Calculated properties

[r2SCAN+SOC] Pt2B in P63/mmc: cell volume per atom = 12.8 Å³ per atom
[DFT (LDA)] In2B3N5 in #119: conduction-band effective mass = 0.21 m₀
[optPBE-vdW] Cs4Ca4SbPAs2 in #107: formation energy = -0.93 eV per atom
[DFT-r2SCAN] hafnium oxide in #29, +1% (100) biaxial strain: cell volume per atom = 11.3 Å³ per atom; vs experimental value: unstrained HfO2 (P21/c): volume 11.53 Å³/atom (diffraction)
[DFT-r2SCAN] Pd2CoNi in C2/m: mean Pd-site bond distance (CN = 12) = 2.653 Å
[SevenNet-0 (machine-learned potential)] L12 PtCu3, +2.4% (001) biaxial strain (remark: without LO-TO splitting): highest Γ-point phonon frequency = 214 cm⁻¹
[DFT-HSE06] titanium molybdenum antimonide TiMo2Sb in #40 (remark: doubtful: it includes the strain energy of another functional's geometry): formation energy = -0.28 eV per atom
[M05] WMo3S6Te2 in #156, +1.2% (0001) biaxial strain: computed direct band gap = 2.228 eV